Calculated properties

inverse trirutile WV$_{2}$O$_{6}$ was studied in HSE06, where its largest atomic spin magnetic moment equals 1.627 μB. When it is measured, the ordered moment is 0.9 μB (for V, neutron powder diffraction).

FrCrF$_{6}$ (R$\bar{3}$m) (collinear AFM, moments changing sign from one (10$\bar{1}$0) plane to the next) was studied in PBEsol, where its largest atomic spin magnetic moment equals 0.974 μB and its energy relative to the FM-initialized state equals 9.90 meV per Cr atom.

Within mBEEF, Nb$_{2}$MnTe$_{4}$ (C2/m) (++− spin pattern) is found to have a largest atomic spin magnetic moment of 4.100 μB and an energy difference ΔE with respect to the FM-initialised solution of -13.67 meV per Mn atom.

VIn$_{3}$O$_{6}$ (R3) (collinear AFM, moments changing sign from one (0001) plane to the next) was studied in r2SCAN, where its largest atomic spin magnetic moment equals 1.801 μB.

Within PBE+U, Sr$_{2}$TiCrO$_{6}$ (P1) is found to have a largest atomic spin magnetic moment of 2.050 μB.

LiRuBi$_{2}$O$_{6}$ (R3) was studied in HSE06 (remark: not the ground state), where its largest atomic spin magnetic moment equals 2.058 μB.

Cu$_{2}$MnGa (Fm$\bar{3}$m) (FM configuration) was studied in PBEsol, where its largest atomic spin magnetic moment equals 3.266 μB, its DOS near E$_{F}$ (about ±0.4 eV) equals 0.366 states/eV per atom and its spin polarisation of the electronic states near the Fermi level equals -6.77 %.

Within HSE06, VO$_{2}$ (Cmcm) ((001) plane strained biaxially by +0.75%) is found to have a largest atomic spin magnetic moment of 1.826 μB.

Zr2FeIn3 (P63/mmc) (on the lattice of Zr2FeAl3) was studied in r2SCAN (remark: doubtful), where its largest atomic spin magnetic moment equals 2.434 μB.

wolframite-type FeNbO$_{4}$ ((001) plane strained biaxially by -1%) was studied in LDA+U, where its largest atomic spin magnetic moment equals 4.199 μB.

MgV2P2O10 (C2/m) (-1% uniaxial strain along [010]) was studied in HSE06, where its largest atomic spin magnetic moment equals 1.039 μB, its strain energy equals 1.096 meV per atom and its longitudinal stress in uniaxial tension (+) or compression (−) equals -2.812 GPa.

Within PBEsol, MnFe$_{2}$Pt$_{2}$Pd$_{5}$ (P4mm) is found to have a largest atomic spin magnetic moment of 3.705 μB.

CrRuIrGa (R3m) (ε_[1$\bar{1}$00] = +1%, uniaxial) was studied in PBEsol (remark: doubtful: the result may have an error that comes from the set-up or the analysis), where its largest atomic spin magnetic moment equals 2.174 μB.

Within HSE06, BaCr$_{3}$O$_{4}$ (Cmmm) (using the BaMn$_{3}$O$_{4}$ cell parameters) is found to have a largest atomic spin magnetic moment of 3.566 μB.

BaRhSO$_{6}$ (P312) (under +0.75% shear between [0001] and [11$\bar{2}$0]) was studied in r2SCAN, where its largest atomic spin magnetic moment equals 0.561 μB, its strain energy equals -2.575 meV per atom and its shear stress τ equals 0.064 GPa.

Within mBEEF, CuSiO$_{3}$ (Pmma) ((001) plane strained biaxially by -0.8%) (remark: not the ground state) is found to have a largest atomic spin magnetic moment of 0.716 μB.

Rb5RhSO2 (P4/mmm) was studied in HSE06, where its largest atomic spin magnetic moment equals 1.484 μB.

NaCrSe2 (P-3m1) (at 3 GPa) was studied in HSE06, where its largest atomic spin magnetic moment equals 3.121 μB. Measurements on NaCrSe2 (R-3m) at ambient pressure find an ordered moment of 2.3 μB (for Cr, neutron diffraction).

Within PBEsol, GdNbO4 (I41/a) (-1.2% biaxial strain in the (001) plane) is found to have a largest atomic spin magnetic moment of 6.782 μB, a strain energy of 3.971 meV per atom and a mean in-plane stress σ$_{∥}$ (positive = tensile) of -3.991 GPa.

Within PBEsol, KMnVF$_{6}$ (P312) ((0001) plane strained biaxially by -1%) is found to have a largest atomic spin magnetic moment of 4.522 μB, a strain energy of -0.291 meV per atom and a mean in-plane stress σ$_{∥}$ (positive = tensile) of -0.428 GPa.

Within LDA, CrF5 (C2/m) (on the lattice of MoF5) is found to have a largest atomic spin magnetic moment of 0.917 μB.

Within HSE06, Rb$_{3}$NiO$_{2}$ (P4$_{2}$/mnm) (ε_[110] = +1.5%, uniaxial) is found to have a largest atomic spin magnetic moment of 0.947 μB.

Within rVV10, C$_{14}$H$_{8}$Fe$_{2}$N$_{6}$O$_{4}$S$_{4}$ (P$\bar{1}$) is found to have a largest atomic spin magnetic moment of 1.041 μB.

Eu$_{4}$GeSTe$_{4}$ (I4mm) was studied in HSE06, where its largest atomic spin magnetic moment equals 6.948 μB.